compound	symmetry	system	method	remark	result	experiment
Sr2BiTaO6	Pmm2	-	rev-vdW-DF2	doubtful	electron effective mass 2.93 m_e	-
Ba2ZrTiO6	P4/mmm	-	r2SCAN	doubtful	hole mass (harmonic mean over directions) 1.192 m_e	-
LiCaAlF6	P312	-	PET-MAD-S 1.6+D3(BJ) (machine-learned potential)	-	volume 11.4 Å³/atom	LiCaAlF6 (P-31c): volume 11.57 Å³/atom (diffraction)
LaYCo4Au4As4	Pm	-	PBE	-	density of states within about 0.4 eV of the Fermi level 0.753 states/eV per atom; spin polarisation near the Fermi level -18.04 %; largest spin moment on one atom 0.550 μB	-
wurtzite GaSb	P63mc	+2% biaxial strain in the (10-10) plane	LDA	without LO-TO splitting	highest zone-center phonon 225 cm-1	unstrained GaSb (zinc blende, F-43m): highest zone-centre phonon 225.6 cm⁻¹ (Raman scattering)
face-centered cubic Pt	-	-	MEAM (force field)	-	volume 15.0 Å³/atom	volume 15.09 Å³/atom (diffraction)
TaNiAl2	Fm-3m	-	MACE-MPA-0 (machine-learned potential)	-	shear modulus (Hill average) 22.01 GPa; Young's modulus (Hill average) 62.97 GPa; elastic constant C11 168.4 GPa; elastic constant C12 142.5 GPa; elastic constant C44 31.40 GPa; Poisson's ratio (Hill average) 0.430	-
2H-AgAlO2	-	+3% biaxial strain in the (0001) plane	PBE0@PBE	-	calculated smallest direct gap 5.011 eV	-